Simulation summary

Co3Cd2 [P4/mmm, #123] by PBEsol -> average volume per atom 13.8 Å³ per atom
BaLa2O4 [Cmcm, #63], uniaxial strain ε = -0.75% along [100] by r2SCAN0 -> calculated band gap 5.03 eV
Sc3Cu2Ag3 [P-62m, #189] by LDA -> average volume per atom 16.7 Å³ per atom
Zr2N2Te [P-3m1, #164], uniaxial strain ε = +0.75% along [11-20] by MACE-MPA-0 (machine-learned potential) -> E(ε) − E(0) 0.472 meV per atom, stress along the uniaxial loading direction (positive for tension) 1.194 GPa
YSc3O6 [R-3, #148] by MACE-MPA-0 (machine-learned potential) -> formation energy from the elements -3.59 eV atom⁻¹
CaCd2P2 [P-3m1, #164], under biaxial strain of +1% in the (0001) plane by PBE0@PBE -> calculated lowest direct bandgap 2.225 eV; vs experiment: unstrained CaCd2P2 (P-3m1): band gap = 1.58 eV (powder, photoluminescence)
InSiP [R3m, #160] by SCAN -> hole eff. mass (directional harmonic avg.) 0.243 m₀
scandium(III) sulfide (Sc2S3) [R-3m, #166] by PET-MAD-S 1.6+D3(BJ) (machine-learned potential) -> average volume per atom 22.4 Å³ per atom
IrTl2AsO8 [Cmmm, #65] by SCAN+rVV10 -> net magnetic moment μ 0.12 μ_B/atom
WSe3O12 [C2], +2% uniaxial strain along [001], other dimensions held by HSE06 -> average nearest-neighbor distance 1.791 angstrom, shortest O–X distance (X in the first shell) 1.728 angstrom, longest O bond length in the first coordination shell 1.921 angstrom
Hf2VS2Se4 [Cm, #8], under biaxial strain of +2% in the (001) plane by r2SCAN+D3(BJ) -> net magnetic moment μ 0.12 μ_B/atom
LiLa2CuO2S2 [P-4m2, #115] by r2SCAN -> calculated band gap 2.46 eV
rock-salt gallium nitride [Fm-3m, #225] by r2SCAN -> Hill-averaged shear modulus G_H 162.7 GPa, modulus of elasticity (Hill average) 399.4 GPa, c11 369.0 GPa, c12 181.3 GPa, c44 235.3 GPa; vs experiment: GaN (P63mc): Young's modulus = 308 GPa (single crystal); GaN (wurtzite, P63mc): shear modulus = 121 GPa (single crystal, indentation)
tantalum ditelluride (TaTe2) [P6_3/mmc, #194] by BEEF-vdW -> mean density of states in a window of roughly ±0.4 eV centred on E_F 0.630 states/eV per atom
ordered LaPd2Ga0.5Al1.5 [P-4m2, #115], uniaxial strain ε = -2.4% along [001] by r2SCAN -> mean density of states in a window of roughly ±0.2 eV centred on E_F 0.573 states/eV per atom, stress along the uniaxial loading direction (positive for tension) -1.333 GPa
BaCaCd4As4 [Cmmm] by SevenNet-0 (machine-learned potential) -> average volume per atom 26.2 Å³ per atom
Ti3W3C4 [P3m1, #156] by r2SCAN -> average volume per atom 12.2 Å³ per atom
Ti4WMn5 [P4/mmm, #123] by r2SCAN (remark: doubtful) -> transverse sound velocity v_t of the polycrystalline aggregate 3.272 km/s, elastic-constant Debye temperature T_D 456.5 K
tetragonal CHN [I4mm, #107], at 2 gigapascals by MGGAC (remark: doubtful) -> hole eff. mass (directional harmonic avg.) 2.368 m₀
CuGePS [R3m] by LDA (remark: doubtful: it includes the strain energy of another functional's geometry) -> formation energy from the elements -0.29 eV atom⁻¹
NbW3Se7Te [P3m1, #156] by r2SCAN+D3(BJ) -> formation energy from the elements -0.62 eV atom⁻¹
CBr2Se4 [Pna2_1, #33], uniaxial strain ε = -1.5% along [010] by HSE06+D3 -> average volume per atom 28.7 Å³ per atom; vs experiment: unstrained CBr2Se4 (Pna21): volume = 26.82 Å³/atom (diffraction)
Pt3PdIn2 [P4/mmm] by PBEsol -> formation energy from the elements -0.28 eV atom⁻¹
AuInO2 [P6_3/mmc, #194] by PBEsol -> average volume per atom 14.7 Å³ per atom
CaMg6Lu [P-6m2] by BEEF-vdW -> average volume per atom 25.6 Å³ per atom
K2NaTa3O9 [P-3m1], -0.8% biaxial strain in the (0001) plane by PBEsol -> average volume per atom 12.4 Å³ per atom
beta-tin selenide, under uniaxial strain of +2% in the [001] direction, other dimensions fixed by mBJ -> hole eff. mass (directional harmonic avg.) 0.135 m₀; vs experiment: unstrained SnSe (orthorhombic, Pnma): hole mass = 0.15 m_e (density-of-states)
zinc telluride (ZnTe) [P6_3/mmc, #194] by HSE06 -> mean density of states in a window of roughly ±0.2 eV centred on E_F 0.200 states/eV per atom, mean Fermi speed 5.304 10⁵ m/s
MgIn2SiO6 [R-3, #148] by r2SCAN+rVV10 -> calculated lowest direct bandgap 2.817 eV
CdCrRh2 [P4/mmm, #123] by PBEsol+DMFT -> largest paramagnetic-state d-shell local moment at long times 1.044 μ_B, largest instantaneous d-shell magnetic moment 2.332 μ_B, quasiparticle mass enhancement 1/Z 1.709
SrAgAs [P-6m2, #187] by PBEsol -> c13 19.65 GPa, c33 83.12 GPa, c44 22.23 GPa, ν_H 0.269, longitudinal wave speed c_L in a polycrystal 3.996 km/s, transverse sound velocity v_t of the polycrystalline aggregate 2.245 km/s
HfSn2NbS8 [C2/m, #12] by PBEsol+DMFT -> largest paramagnetic-state d-shell local moment at long times 0.300 μ_B, largest instantaneous d-shell magnetic moment 1.655 μ_B, quasiparticle mass enhancement 1/Z 1.153